Q: What does rVV10 give for TiW2O8 (P-3m1, no. 164)?
A: The min. optical phonon freq. at Γ (imag. as negative) is 13.52 cm^-1.

Q: What does PET-OMAD-S (machine-learned potential) give for half-Heusler titanium cobalt antimonide (F-43m, no. 216) (+0.8% biaxial strain in the (001) plane)?
A: The strain energy Es is 1.887 meV/atom and the ⟨σ∥⟩ (tension positive) is 2.295 GPa.

Task: estimate the HSE06 result for Cu2SbTe (P-6m2).
Answer: formation energy from the elements -0.01 eV per atom

Task: estimate the GGA-PBEsol result for Ba2SnPbO6 (C2/m, no. 12).
Answer: formation energy from the elements -2.04 eV per atom

Experiment gives ZnGeO3 (R-3) a = 4.957, c = 13.86 Å (ilmenite type, high-pressure phase).
Q: What does HSE06 give for ilmenite-type zinc metagermanate?
A: The lattice parameter a is 4.962 Å, the c lattice constant is 13.90 Å, the density is 6.251 g/cc and the average nearest-neighbor distance ⟨dNN⟩ is 1.894 Å.

Q: What does GGA-PBEsol give for perovskite rubidium calcium hydride?
A: The min. optical phonon freq. at Γ (imag. as negative) is 103.4 cm^-1.

Q: What does r²SCAN give for Rb2MgZn2Se4 (C2/m) (remark: doubtful)?
A: The hole effective mass (harmonic mean over directions) is 1.226 m0.

Task: estimate the WC result for Mg2OS (Pmmn, no. 59) (at 6 GPa).
Answer: calculated Eg 3.20 eV

Q: What does r²SCAN give for tungsten hemicarbide (W2C) (I4/mcm, no. 140)?
A: The density of states within about 0.4 eV of the Fermi energy is 0.478 states/eV per atom and the maximum phonon frequency at Γ (simulation cell) is 676.7 cm^-1.

Q: What does r²SCAN give for La3FeBi (R3m, no. 160)?
A: The cell volume per atom is 29.3 Å^3/atom.

As measured, LuVO4 (I41/amd) has a band gap of 3.76 eV (optical absorption).
Q: What does WC give for zircon lutetium vanadate?
A: The calculated Eg is 2.85 eV.

Q: What does optB88-vdW give for NaBaAgGeSe4 (I-4, no. 82) (remark: doubtful: it includes the strain energy of another functional's geometry)?
A: The formation energy from the elements is -0.95 eV per atom.

Task: estimate the Stillinger-Weber (force field) result for Zn3Hg3Se5Te (P3m1, no. 156).
Answer: cell volume per atom 26.1 Å^3/atom

Q: What does MACE-MPA-0 (machine-learned potential) give for BeCuAgGeTe4 (I-4)?
A: The transverse elastic wave velocity in the polycrystal is 1.673 km s⁻¹ and the Debye characteristic temperature from elastic data is 184.1 K.

Task: estimate the TASK result for half-Heusler TiIrAs (F-43m).
Answer: calculated Eg 1.32 eV

Task: estimate the optB88-vdW result for Yb2ScInO (P4/mmm).
Answer: formation energy from the elements -1.68 eV per atom

Task: estimate the r²SCAN result for CsTiO6Cl (P312, no. 149) (+1.2% biaxial strain in the (0001) plane).
Answer: cell volume per atom 15.7 Å^3/atom

Q: What does HSE06 give for Mg3Pt2Au (P4/mmm, no. 123)?
A: The density of states within about 0.2 eV of the Fermi energy is 0.210 states/eV per atom.

Task: estimate the r²SCAN result for TaGaB (P2_1/m, no. 11).
Answer: cell volume per atom 12.5 Å^3/atom

Q: What does HSE06 give for Ag6InSn (Fm-3m, no. 225)?
A: The calculated Eg is 0.00 eV.

Task: estimate the WC result for TiTa2W3N6 (P3m1, no. 156).
Answer: density of states within about 0.4 eV of the Fermi energy 0.373 states/eV per atom

Task: estimate the r²SCAN result for BaPd (P6_3/mmc, no. 194).
Answer: min. optical phonon freq. at Γ (imag. as negative) 53.89 cm^-1

Task: estimate the r²SCAN result for In5NAs3Sb (R3m, no. 160) (at 2 GPa).
Answer: relative volume variation -3.150 %

Task: estimate the PET-MAD-S 1.6 (machine-learned potential) result for LiThNTe (R-3m).
Answer: second-order elastic constant C44 36.00 GPa, Hill-averaged Poisson ratio 0.257, vL (polycrystal) 3.856 km s⁻¹, transverse elastic wave velocity in the polycrystal 2.205 km s⁻¹ and Debye characteristic temperature from elastic data 262.6 K